DFT results

Crystal; Symmetry; Case; Method; Result; experiment
NiP2O6; C2/c; -; HSEsol; "calculated widest gap near the Fermi level 5.594 eV; calculated gap between filled and empty levels 5.594 eV; largest spin moment on one atom 1.780 μB"; -
TlBiSeTe; R3m; As substituting for Te, 1 in 7; PBEsol; "calculated widest gap near the Fermi level 0.267 eV; calculated gap between filled and empty levels 0.000 eV"; -
ZrHfS2Se2; P3m1; -; PBE; "calculated widest gap near the Fermi level 0.459 eV; calculated gap between filled and empty levels 0.459 eV"; -
La2Ti2O7; Cmc21; neutral O interstitial, 44-atom cell; HSE03; "calculated widest gap near the Fermi level 4.266 eV; calculated gap between filled and empty levels 4.266 eV"; undoped La2Ti2O7 (monoclinic perovskite, P21): band gap 3.8 eV
GeSc2Sb2Te7; P3m1; -; LDA; "calculated widest gap near the Fermi level 0.451 eV; calculated gap between filled and empty levels 0.451 eV"; -
InGa2As3; Cm; -; revPBE+D3; "calculated widest gap near the Fermi level 0.528 eV; calculated gap between filled and empty levels 0.528 eV"; -
W3MoSe8 (tungsten molybdenum selenide); Pmm2; Br_{Se} (site 4 of 4), 12.5% Br; LDA; "calculated widest gap near the Fermi level 0.291 eV; calculated gap between filled and empty levels 0.000 eV"; -
wurtzite cadmium sulphide; P63mc; Cl_{S}, 1 in 18; vdW-DF-cx; "calculated widest gap near the Fermi level 1.200 eV; calculated gap between filled and empty levels 0.000 eV"; undoped CdS (hexagonal, P63mc): band gap 2.53 eV
SnSi2O6; C2; -; r2SCANh; "calculated widest gap near the Fermi level 4.940 eV; calculated gap between filled and empty levels 4.940 eV"; -
rhombohedral silver bismuth selenide; R-3m; Ag_{Bi}^{0}, 28-atom cell; PBEsol; "calculated widest gap near the Fermi level 0.424 eV; calculated gap between filled and empty levels 0.000 eV"; undoped AgBiSe2 (P-3m1): band gap 0.6 eV (at an unstated temperature)
zinc blende gallium(III) arsenide; F-43m; -; HSE06@PBE; "calculated widest gap near the Fermi level 1.108 eV; calculated gap between filled and empty levels 1.108 eV"; band gap 1.43 eV (zincblende)
NbSbO5; Cc; V_{Nb}^{0}, 28-atom cell; AM05; "calculated widest gap near the Fermi level 1.275 eV; calculated gap between filled and empty levels 0.067 eV"; -